Calculated properties

Ba3Mo2O9 in R-3m was studied in WC, where its calculated smallest direct gap equals 2.107 eV.
B2 iron monosilicide was studied in revTPSS, where its calculated band gap equals 0.00 eV. When FeSi (phase not stated) is measured, the band gap is 0.05 eV (100 to 170 K, transport gap from intrinsic conductivity, intrinsic conductivity Arrhenius fit).
zinc indium selenide in R3m (+3% biaxial strain in the (0001) plane) was studied in HSE06+D3, where its calculated smallest direct gap equals 0.725 eV, its energy relative to the unstrained cell equals 15.15 meV/atom and its mean in-plane stress, positive in tension equals 2.999 GPa. In the lab, unstrained ZnIn2Se4 (alloy, I-42m) shows a smallest direct gap of 1.82 eV.
Within AK13, GaAlS3 in Cmc21 is found to have a calculated smallest direct gap of 3.602 eV.